DFT results

trigonal Rb4GaVF12 (rubidium gallium vanadium fluoride) in P-3m1, -1.5% uniaxial strain parallel to [0001] | DFT-PBE (remark: doubtful) | hole effective mass (harmonic mean over directions): 6.521 m0
cubic Mg2AgCd intermetallic in Fm-3m, under an applied pressure of 4 GPa | PET-MAD-S 1.6 (machine-learned potential) | V/N: 18 Å³ per atom
Si in Ia-3 | EDIP (force field) | V/N: 19 Å³ per atom [observed: volume 18.26 Å³/atom (diffraction)]
Hf2MoTiO8 in Pm | DFT-PBEsol (remark: not the ground state) | average nearest-neighbor distance at the 7-coordinate Mo site: 2.089 Å
ReSTe in R3m | r2SCAN+D3(BJ) | length of lattice vector a: 3.276 Å | lattice constant c: 19.95 Å | density: 9.293 g/cm^3 | mean nearest-neighbour distance: 2.491 Å
monoclinic lanthanum tantalate (LaTaO4) in P2/c | DFT-PBE | me*: 1.74 m0
monoclinic Co2Ni3Cu2 intermetallic in Cm | PET-OMat-S (machine-learned potential) | Voigt–Reuss–Hill shear modulus: 79.52 GPa | Young's modulus (Voigt–Reuss–Hill average): 207.9 GPa | Poisson's ratio from the Hill-averaged bulk and shear moduli: 0.307 | aggregate compressional wave velocity VP: 5.627 km s⁻¹ | polycrystalline shear wave velocity: 2.968 km s⁻¹ | Debye temperature ΘD from the average sound velocity: 443.4 K
rhombohedral Zn3CdS3Se in R3m, -1.5% uniaxial strain parallel to [0001] | PET-OMat-S (machine-learned potential) | strain energy per atom: 1.510 meV atom⁻¹ | uniaxial stress (tension positive): -1.415 GPa
rhombohedral ZnY2P2Br2 in R3m | TPSS (remark: doubtful: the gap is so narrow that the bands may be inverted) | me*: 0.21 m0
Cd4GeSiO8 in P3m1 | SevenNet-l3i5 (machine-learned potential) | enthalpy of formation: -1.5 eV atom⁻¹
tetragonal Fe4Co3Pd intermetallic in P4/mmm | EAM (force field) (remark: doubtful: it relaxed to a cell whose proportions differ from the given one's by over 8%) | Voigt–Reuss–Hill shear modulus: 65.16 GPa | Young's modulus (Voigt–Reuss–Hill average): 175.1 GPa | elastic stiffness coefficient c11: 313.8 GPa | elastic stiffness coefficient c12: 77.73 GPa | elastic stiffness coefficient c13: 168.5 GPa | elastic stiffness coefficient c33: 218.5 GPa
rhombohedral InGaPSb in R3m, +0.8% uniaxial strain parallel to [0001] | PET-MAD-S 1.6 (machine-learned potential) | strain energy per atom: 0.553 meV atom⁻¹ | uniaxial stress (tension positive): 0.803 GPa
monoclinic ordered In0.6Ga0.4N in Cm, +0.75% uniaxial strain parallel to [010] | GFN1-xTB (tight binding) | V/N: 15 Å³ per atom
zincblende cadmium telluride in F-43m, -1% uniaxial strain parallel to [111] | PBE+D3(BJ) | strain energy per atom: 0.523 meV atom⁻¹ | uniaxial stress (tension positive): -0.457 GPa
cubic tricobalt tetrasulfide (Co3S4) in Fd-3m, (110) in-plane biaxial strain of +0.75% | PET-MAD-S 1.6 (machine-learned potential) | V/N: 14 Å³ per atom [observed: unstrained Co3S4 (Fd-3m): volume 14.91 Å³/atom (diffraction)]
tetragonal ordered Ga0.75Al0.25Sb in P-4m2 | PET-MAD-S 1.6 (machine-learned potential) | bulk modulus K: 49 GPa